Compound & Space group & System & Method & Remark & Heat of formation [eV/atom] & measured \\
\hline
HfSnSe$_2$Te$_2$ & Pm, #6 & sheet, 1-layer & PET-OMat-S (machine-learned potential) & doubtful: it includes the strain energy of another functional's geometry & -0.64 & - \\
GaAl$_4$Sb$_5$ & Imm2, #44 & - & PET-MAD-S 1.6 (machine-learned potential) & - & -0.26 & - \\
SnGeSi$_2$O$_8$ & C2, #5 & - & r²SCAN & - & -2.29 & - \\
V$_4$MoWO$_{16}$ & C2, #5 & - & GGA-PBEsol & doubtful: it relaxed to a cell whose proportions differ from the given one's by over 8% & -2.22 & - \\
K$_3$B$_2$Nb$_3$O$_{12}$ & P$\bar{6}$2m, #189 & - & MACE-MPA-0 (machine-learned potential) & - & -2.63 & - \\
Si2N2O & Cmc21 & - & PBE+D3(BJ) & doubtful: it includes the strain energy of another functional's geometry & -1.69 & formation enthalpy = -888 kJ/mol, or -1.84 eV/atom (powder, 298.15 K, Knudsen-cell mass spectrometry) \\
Sn$_3$PbSe$_4$ & - & sheet & MACE-MPA-0 (machine-learned potential) & - & -0.43 & - \\
magnesium metagermanate & R32, #155 & - & MACE-MPA-0 (machine-learned potential) & - & -2.22 & MgGeO3 (phase not stated): formation enthalpy = -2.5046 eV/atom (298 K) \\
RuCoNiPdSi$_8$ & R3m, #160 & - & GGA-PBE & - & -0.34 & - \\
PtNiGe2 & Pmc21 & - & GGA-PBEsol & doubtful: it includes the strain energy of another functional's geometry & -0.43 & - \\
Ge$_9$Sn$_2$Si & Cm, #8 & - & GGA-PBEsol & - & 0.05 & - \\
In$_2$BrI & Amm2, #38 & - & rev-vdW-DF2 & - & -0.79 & - \\
FeCoB2 & I-4m2 & - & MACE-MPA-0 (machine-learned potential) & - & -0.36 & - \\
TaNbN & P4/nmm, #129 & - & GGA-PBEsol & - & -0.85 & - \\
Ga$_6$P$_2$NAs$_3$ & P31m, #157 & - & PET-OMat-S (machine-learned potential) & - & -0.29 & - \\
GaAlAsSb & R3m, #160 & - & SevenNet-0 (machine-learned potential) & - & -0.26 & - \\
zinc silicon nitride & R3m, #160 & - & GGA-PBE & doubtful & -0.42 & - \\
Ge$_4$SSe$_3$ & Pm, #6 & - & vdW-DF-cx & doubtful: it includes the strain energy of another functional's geometry & -0.33 & - \\
In$_4$BrClI$_2$ & Cm, #8 & - & PET-OMat-S (machine-learned potential) & - & -0.73 & - \\
ZrSnS$_4$ & P2/m, #10 & - & r2SCAN+rVV10 & - & -1.17 & - \\
iron indium sulfide & Fd$\bar{3}$m, #227 & - & GGA-PBEsol & doubtful: it includes the strain energy of another functional's geometry & -0.47 & - \\
In$_2$GaB$_3$N$_3$P$_3$ & P31m, #157 & - & r²SCAN & - & -0.33 & - \\
ScNbSe$_4$ & P2/m, #10 & sheet, 1-layer & PET-OMat-S (machine-learned potential) & doubtful: it includes the strain energy of another functional's geometry & -1.07 & - \\
Bi5SbNi6 & R32 & - & SevenNet-l3i5 (machine-learned potential) & - & -0.08 & - \\